r2SCAN+D3(BJ) predicts that C6H2Br2N2O in P2_12_12_1, orthorhombic (under 1 GPa pressure) (remark: without LO-TO splitting) has a highest optical phonon frequency at Γ of 3221 1/cm.

vdW-DF2 gives Sc2ZnSb4 in P-4m2 (-1.6% biaxial strain in the (001) plane) (remark: doubtful) a strain energy of 4.032 meV atom⁻¹.

r2SCAN meta-GGA gives SrPtAu4 in P-6m2, hexagonal (same cell size and shape as SrPtCu4) a DOS within ~0.2 eV of E_F of 0.175 states/eV per atom.

rMS-RPBEl predicts that In4AlNSb4 in R3m, rhombohedral has a DOS within ~0.2 eV of E_F of 0.158 states/eV per atom.

PBEsol+SOC predicts that RuCu3Al in I4mm has a DOS within ~0.2 eV of E_F of 0.699 states/eV per atom.

GGA-PBEsol predicts that CaAuAs in P-6m2, hexagonal (uniaxial strain ∥ [1-100]: -1.2%) has an average volume per atom of 22.2 Å^3/atom.

DFT-LDA gives 3R-copper indium oxide (uniaxial [1-100] strain of -1.5%, laterally clamped) a calculated E_g of 0.48 eV.

SevenNet-l3i5 (machine-learned potential) gives Cd2Hg2STe3 in R3m a G_Hill of 12.04 GPa, a Young's modulus E in the Hill approximation of 32.40 GPa, a C11 of 54.61 GPa, a C12 of 27.09 GPa, a C13 of 22.51 GPa and a C33 of 60.18 GPa.

rev-vdW-DF2 gives Ge4Se3Te in Pm, monoclinic a cell parameter a of 4.453 Å, a b of 3.971 Å, a unit-cell parameter c of 11.18 Å, a ρ_calc of 5.504 g/cm³, a mean nearest-neighbor separation of 2.606 Å and a lattice parameter β (conventional cell) of 90.29 °.

GGA-PBEsol predicts that CsBe2I5 in C2, monoclinic has an electron band mass of 0.47 m₀.

TM gives Zr3TiO8 in P-43m (at 7.5 GPa) an electron band mass of 2.72 m₀.

In experiments on unstrained ZnTe (F-43m), the volume is 28.22 Å³/atom (diffraction). Stillinger-Weber (force field) predicts that zinc telluride in P6_422, hexagonal ((11-20) plane strained biaxially by -3.6%) (remark: doubtful: it relaxed to a cell whose proportions differ from the given one's by over 8%) has an average volume per atom of 26.8 Å^3/atom.

r2SCAN meta-GGA predicts that Li3In2 in R-3m, rhombohedral has a calculated E_g of 0.00 eV.

SevenNet-0 (machine-learned potential) gives Li2TeF6 in P-31c a G_Hill of 12.36 GPa, a Young's modulus E in the Hill approximation of 33.23 GPa, a Γ-point frequency of the computational cell's topmost phonon branch of 478.2 1/cm, an E − E(P-31m order, 67% unlike pairs) of 46.60 meV atom⁻¹, a polycrystalline Poisson's ratio ν (Hill average) of 0.344 and a longitudinal wave speed c_L in a polycrystal of 3.744 km s⁻¹.

B3LYP predicts that tritin tetroxide in P2_1/c, monoclinic (uniaxial strain ∥ [001]: -0.75%) has a calculated minimum vertical band gap of 3.349 eV.

As measured, VCo3 (P6/mmm) has a volume of 11.21 Å³/atom (diffraction). r2SCAN meta-GGA gives VCo3 in I4/mmm, tetragonal (remark: doubtful) an average volume per atom of 11.1 Å^3/atom.

LAK gives SrMg2Ni in Cmcm, orthorhombic a calculated E_g of 0.00 eV.

MACE-MPA-0 (machine-learned potential) gives HfNb3Si2Ge2 in Pm, monoclinic (applied [001]–[010] shear of +1.2%) a strain energy of 0.945 meV atom⁻¹ and a shear stress of 1.532 GPa.

AM05 gives Ti2PSb in P6_3/mmc, hexagonal a DOS within ~0.2 eV of E_F of 0.362 states/eV per atom.

SevenNet-l3i5 (machine-learned potential) gives Hf3WCo2Ge3 in Amm2, orthorhombic a G_Hill of 47.85 GPa, a Young's modulus E in the Hill approximation of 131.2 GPa, a polycrystalline Poisson's ratio ν (Hill average) of 0.370, a longitudinal wave speed c_L in a polycrystal of 4.364 km s⁻¹, a v_t (polycrystal) of 1.980 km s⁻¹ and a θ_D from elastic constants of 264.0 K.

EAM (force field) predicts that Co2Pd4Ni3 in C2/m, monoclinic has a G_Hill of 48.41 GPa, a Young's modulus E in the Hill approximation of 132.1 GPa, a polycrystalline Poisson's ratio ν (Hill average) of 0.364, a longitudinal wave speed c_L in a polycrystal of 4.706 km s⁻¹, a v_t (polycrystal) of 2.174 km s⁻¹ and a θ_D from elastic constants of 310.4 K.

GGA-PBEsol gives BeCd3Se2Te2 in Pmm2, orthorhombic (remark: doubtful: two programs disagree under PBEsol) an average volume per atom of 27.7 Å^3/atom.

PET-MAD-S 1.6 (machine-learned potential) gives AuTlI4 in C2/m, monoclinic (under 1 GPa pressure) an average volume per atom of 38.3 Å^3/atom.

EAM (force field) predicts that Ti3TaCo4Al4 in Pmm2, orthorhombic (remark: doubtful: it relaxed to a cell whose proportions differ from the given one's by over 8%) has an average volume per atom of 15.0 Å^3/atom.

r2SCAN+rVV10 predicts that alpha-ruthenium(III) iodide in R-3, rhombohedral has a DOS within ~0.2 eV of E_F of 1.178 states/eV per atom.

TASK gives CuSiAsS in R3m, rhombohedral a direction-averaged hole mass m_h (harmonic mean) of 0.472 m₀ and a median optical transition energy of 5.072 eV.

HSE06 hybrid DFT gives Ta2Ir5Co in Amm2, orthorhombic ((001) plane strained biaxially by +1%) a DOS within ~0.2 eV of E_F of 0.267 states/eV per atom.

DFT-LDA gives ZrBi2Sb in Cmc21 a DOS within ~0.2 eV of E_F of 0.479 states/eV per atom.

BEEF-vdW predicts that Hf3NbMn4 in Pmmm, orthorhombic (remark: doubtful: it includes the strain energy of another functional's geometry) has a ΔE_f of -0.15 eV/atom.

GGA-PBEsol gives Rb3SbO4 in Imm2, orthorhombic an electron band mass of 0.44 m₀.

GGA-PBEsol gives ZrSi5Ge6 in C222, orthorhombic an average volume per atom of 22.7 Å^3/atom.

SCAN predicts that Rb2CdGeTe4 in I-42m, tetragonal (remark: doubtful: it includes the strain energy of another functional's geometry) has a ΔE_f of -0.69 eV/atom.